Calculated properties

Pb<sub>2</sub>In<sub>3</sub>PaTe<sub>6</sub> (space group C2/m); HSE06 hybrid DFT; theoretical least direct gap 1.08 eV; theoretical band gap with spin-orbit coupling 0.80 eV; theoretical least direct gap with spin-orbit coupling 0.99 eV
Cu<sub>3</sub>NbSe<sub>3</sub>S (space group R3m); HSE06 hybrid DFT; theoretical least direct gap 2.80 eV; theoretical band gap with spin-orbit coupling 2.20 eV
LiCu<sub>3</sub>ZrSe<sub>4</sub> (space group P-43m); HSE06 hybrid DFT; theoretical least direct gap 2.89 eV; theoretical band gap with spin-orbit coupling 2.66 eV
aluminum monosulfide (space group C2/m); HSE06 hybrid DFT; theoretical least direct gap 3.55 eV; theoretical band gap with spin-orbit coupling 2.60 eV
KPdAlF6 (space group P312); HSE06 hybrid DFT; theoretical least direct gap 4.27 eV
CsAlH4 (space group Pnma); r2SCAN meta-GGA; theoretical least direct gap 5.56 eV
Ge<sub>2</sub>SeS (space group Pmc2<sub>1</sub>); GW (G0W0 from r2SCAN); theoretical least direct gap 1.74 eV; quasiparticle weight at valence top 0.76; quasiparticle weight at conduction bottom 0.79; theoretical band gap with spin-orbit coupling 1.71 eV; theoretical least direct gap with spin-orbit coupling 1.73 eV; vs measured: Ge2SeS (alloy, Pnma): smallest direct gap 1.38 eV (polarised absorption and photoreflectance), band gap 1.38 eV (polarised absorption and photoreflectance)
FeSb<sub>2</sub>F<sub>12</sub> (space group P-1); HSE06 hybrid DFT; theoretical least direct gap 2.91 eV; theoretical band gap with spin-orbit coupling 2.91 eV
Cs<sub>2</sub>Co<sub>3</sub>S<sub>4</sub> (space group Ibam); HSE06 hybrid DFT; theoretical least direct gap 2.96 eV
spinel cadmium manganite; GW (G0W0 from r2SCAN); theoretical least direct gap 2.47 eV; theoretical band gap with spin-orbit coupling 2.33 eV; quasiparticle weight at valence top 0.70; quasiparticle weight at conduction bottom 0.70
scandium niobate (space group I4<sub>1</sub>/a); HSE06 hybrid DFT; theoretical least direct gap 5.23 eV; theoretical band gap with spin-orbit coupling 4.95 eV; vs measured: ScNbO4 (P2/c): optical gap 4.8 eV (from a fit with excitons, not a Tauc plot, at room temperature, by diffuse reflectance, on a powder)
barium thioaluminate (space group I422); HSE06 hybrid DFT; theoretical least direct gap 4.94 eV; theoretical band gap with spin-orbit coupling 4.93 eV; vs measured: BaAl2S4 (cubic, Pa-3): band gap 4.1 eV
NiBr<sub>2</sub>F<sub>8</sub> (space group P-1); HSE06 hybrid DFT; theoretical least direct gap 4.55 eV
GaV3O8 (space group Cm); HSE06 hybrid DFT; theoretical least direct gap 1.92 eV
ZnScCrO<sub>4</sub> (space group Imma); HSE06 hybrid DFT; theoretical least direct gap 4.76 eV
C10H8N2O2 (space group C2/c); HSE06 hybrid DFT; theoretical least direct gap 3.70 eV; theoretical band gap with spin-orbit coupling 3.69 eV
Cu$_{2}$CeBa$_{2}$Se$_{5}$ (space group C2/m); HSE06 hybrid DFT; theoretical least direct gap 1.32 eV; theoretical band gap with spin-orbit coupling 0.91 eV; theoretical least direct gap with spin-orbit coupling 1.15 eV
NaWO<sub>2</sub>(PO<sub>4</sub>) (space group P2<sub>1</sub>/c); HSE06 hybrid DFT; theoretical least direct gap 5.16 eV; theoretical band gap with spin-orbit coupling 5.08 eV; theoretical least direct gap with spin-orbit coupling 5.11 eV
trigonal potassium hexafluorogermanate; HSE06 hybrid DFT; theoretical least direct gap 8.76 eV; theoretical band gap with spin-orbit coupling 8.74 eV
Mg<sub>3</sub>PdO<sub>2</sub>(BO<sub>3</sub>)<sub>2</sub> (space group C2/m); HSE06 hybrid DFT; theoretical least direct gap 3.07 eV; theoretical band gap with spin-orbit coupling 2.93 eV
C28H32N2Si2 (space group P-1); HSE06 hybrid DFT; theoretical least direct gap 3.23 eV; theoretical band gap with spin-orbit coupling 3.14 eV
AgVO<sub>3</sub>·H<sub>2</sub>O (space group Pnma); r2SCAN+rVV10; theoretical least direct gap 2.14 eV
V2(HPO4)3(PO4) (space group P1); r2SCAN+U; theoretical least direct gap 1.02 eV
CuSnH<sub>2</sub>F<sub>8</sub> (space group P-1); HSE06 hybrid DFT; theoretical least direct gap 5.21 eV; theoretical band gap with spin-orbit coupling 5.11 eV
KTlPaCl<sub>6</sub> (space group P-31c); HSE06 hybrid DFT; theoretical least direct gap 3.40 eV
NiCr<sub>3</sub>(PO<sub>4</sub>)<sub>4</sub> (space group Pm); HSE06 hybrid DFT; theoretical least direct gap 1.41 eV
Ce<sub>2</sub>PoO<sub>6</sub> (space group P-3m1); HSE06 hybrid DFT; theoretical least direct gap 2.93 eV; theoretical band gap with spin-orbit coupling 2.81 eV; theoretical least direct gap with spin-orbit coupling 2.81 eV
Ruddlesden-Popper SrSm<sub>2</sub>Al<sub>2</sub>O<sub>7</sub>; HSE06 hybrid DFT (remark: 4f levels left out); theoretical least direct gap 5.41 eV
cobalt disulfide (space group Pnma); HSE06 hybrid DFT; theoretical least direct gap 1.19 eV; theoretical band gap with spin-orbit coupling 0.84 eV; theoretical least direct gap with spin-orbit coupling 1.19 eV; vs measured: CoS2 (Pa-3): band gap 0 eV (a metal, no gap)
CsCoInF<sub>6</sub> (space group Imma); HSE06 hybrid DFT; theoretical least direct gap 3.72 eV
elpasolite Cs<sub>2</sub>NaDyCl<sub>6</sub>; HSE06 hybrid DFT (remark: 4f levels left out); theoretical least direct gap 6.60 eV
CsPbTmBr<sub>6</sub> (space group P312); HSE06 hybrid DFT (remark: 4f levels left out); theoretical least direct gap 4.94 eV